[PBE+D4] gray As in R-3m, +2.4% uniaxial strain along [1-100]: softest optical mode frequency at q = 0 (negative if unstable) = 144.4 cm^-1
[DFT (PBE)] cubic ZrPbO3: average volume per atom = 14.7 Å³/atom [lab value: ZrPbO3 (Pbam): volume = 14.25 Å³/atom (300 K, diffraction)]
[MACE-MPA-0 (machine-learned potential)] orthorhombic BaSrHf2O6 (barium strontium hafnium oxide) in Cmmm (remark: without LO-TO splitting): highest-frequency Γ mode without LO–TO splitting = 760 cm^-1
[PET-OMAD-S (machine-learned potential)] rhombohedral TiMg2GeO6 in R3, -2% biaxial strain in the (0001) plane: strain-induced change in total energy = 10.08 meV atom⁻¹, mean biaxial stress (tension positive) = -8.314 GPa
[DFT (PBEsol)] VW2 in Fmmm, +1.6% biaxial strain in the (001) plane: unit cell dimension a = 3.149 Å, b-axis lattice constant = 4.500 Å, c = 12.80 Å, mass per unit volume = 15.33 g/cm^3, average nearest-neighbor distance = 2.620 Å, shortest W–X distance (X in the first shell) = 2.620 Å
[PET-OMat-S (machine-learned potential)] Ba2LaRuS6 in R-3, at 1.5 GPa: average volume per atom = 25.5 Å³/atom
[PW91] hcp Rh in P63/mmc: computed band-gap energy = 0.00 eV [lab value: Rh (Fm-3m): band gap = 0 eV (a metal, no gap)]
[PET-MAD-S 1.6 (machine-learned potential)] rock-salt PbSe in Fm-3m: average volume per atom = 29.6 Å³/atom [lab value: volume = 28.67 Å³/atom (298 K, diffraction)]
[DFT (PBE)] rocksalt RbI: average volume per atom = 52.5 Å³/atom [lab value: volume = 49.47 Å³/atom (diffraction)]
[GFN1-xTB (tight binding)] rhombohedral Pb2SeTe in R-3m, at 2 GPa (remark: without LO-TO splitting): highest-frequency Γ mode without LO–TO splitting = 171 cm^-1
[r2SCAN meta-GGA] cubic NiHgF3 (nickel mercury fluoride) in Pm-3m: average volume per atom = 13.0 Å³/atom
[MACE-MPA-0 (machine-learned potential)] orthorhombic K2TaNbS6 (potassium tantalum niobium sulfide) in Pmm2: formation energy from the elements = -0.99 eV atom⁻¹